HfSiTe in P4/nmm
functional: PBE
lattice constant a: 3.659 Å
lattice constant c: 10.33 Å
density: 8.021 g/cm³
mean distance to the nearest neighbour: 2.771 Å
shortest distance between two atoms: 2.588 Å
experimental value: a = 3.67, c = 9.73 Å (diffraction), density = 8.47 g/cm³ (calculated from lattice parameters)

MgCdZn3S5 in R3m, (11-20) surface, 7.8 Å film
functional: PBEsol
calculated smallest direct gap: 2.410 eV

CsRbO2 in Pmmn
functional: PBE+D3
calculated band gap: 1.9 eV

Sn₃Cu₂Ag₁₀Sb in Pm, neutral antimony on the tin site (site 3 of 3), 32-atom cell, chemical potentials of the pure elements
functional: PET-OMAD-S (machine-learned potential)
formation energy: 0.3 eV

In₂CS in P3m1, phosphorus-on-carbon substitution, substituted fraction x = 1/9
functional: PBEsol
lattice constant a: 3.830 Å
lattice constant c: 6.644 Å
mean distance from the doped site to its 4 nearest neighbours: 2.531 Å
change in volume per atom: 2.797 %

Cu3Au-type Ag₃Au
functional: WC
calculated band gap: 0.0 eV

Al₂Co(001) surface in I4/mmm, 16.6 Å slab
functional: PBEsol
mean distance to the nearest neighbour: 2.474 Å
distance between the film's outermost nuclei: 14.97 Å
shortest distance between two atoms: 2.459 Å

NiMnP(010) surface in Pnma, 6.9 Å slab
functional: LDA
density of states within about 0.2 eV of the Fermi level: 0.867 states/eV per atom
spin polarisation near the Fermi level: -21.99 %
largest spin moment on one atom: 3.014 μB

HfGeSi₄N₈ in Pm
functional: GFN1-xTB (tight binding)
volume: 12 Å³ per atom

ilmenite TiNiO₃
functional: HSE06
remark: not the ground state
calculated widest gap near the Fermi level: 3.924 eV
calculated gap between filled and empty levels: 3.924 eV
largest spin moment on one atom: 1.690 μB
experimental value: ordered moment = 2.2 μB (trigonal, for Ni, 4.2 K)

SnSb2Se2Te2 in R3m
functional: rVV10
elastic constant C44: 25.49 GPa
Poisson's ratio (Hill average): 0.260

Mo3W3CoIr in R3
functional: LDA
remark: doubtful: it includes the strain energy of another functional's geometry
energy of mixing from Mo6CoIr and W6CoIr in the Pm-3 structure: -4.766 meV/atom

NbAlO₄ in I4̄m2, neutral niobium on the aluminum site, 30-atom cell, chemical potentials of the pure elements
functional: MACE-MPA-0 (machine-learned potential)
formation energy: 1.1 eV

InNi₂Sc₂(100) surface in P4/mbm, 7.1 Å slab
functional: PBE
work function: 3.4 eV

Al₅P₃Sb₂ in R3m, neutral phosphorus vacancy (site 1 of 3), 40-atom cell, chemical potentials of the pure elements
functional: PBE
remark: doubtful
formation energy: 3.3 eV

Ga₃InN₄ in P1
functional: r2SCAN
lattice constant a: 3.271 Å
lattice constant b: 5.690 Å
lattice constant c: 6.260 Å
density: 6.343 g/cm³
mean distance to the nearest neighbour: 1.971 Å
mean distance from In to its 4 nearest neighbours: 2.110 Å

Ga₃Al in Pm3̄m
functional: PET-OMat-S (machine-learned potential)
energy of mixing from Al and Ga in the Fm-3m structure: 23.89 meV/atom

K2Ba3Sr3 in R3m
functional: PBE
volume: 63 Å³ per atom

Mn₂LaSi₂(101) surface in I4/mmm, 7.4 Å slab
functional: PBE
density of states within about 0.2 eV of the Fermi level: 0.802 states/eV per atom
spin polarisation near the Fermi level: -6.51 %
largest spin moment on one atom: 2.769 μB

Pb₂SSe(100) surface in P4/nmm, 4.3 Å slab
functional: r2SCAN
electron affinity: 3.1 eV

Ti₂ZrHfO₈ in Cmm2, neutral oxygen vacancy (site 4 of 4), 24-atom cell, chemical potentials of the pure elements
functional: PBE
formation energy: 5.7 eV

InAl4Sb5 in Imm2, (100) surface, 8.9 Å film
functional: PBE
ionization energy: 4.8 eV

Zr2CSn MAX phase in P63/mmc, (11-20) surface, 8.4 Å film
functional: PBE
mean distance to the nearest neighbour: 2.429 Å
distance between the film's outermost nuclei: 6.814 Å
shortest distance between two atoms: 2.179 Å

2H-LiNbS2 in P63/mmc
functional: HSE06@PBE
calculated smallest direct gap: 2.135 eV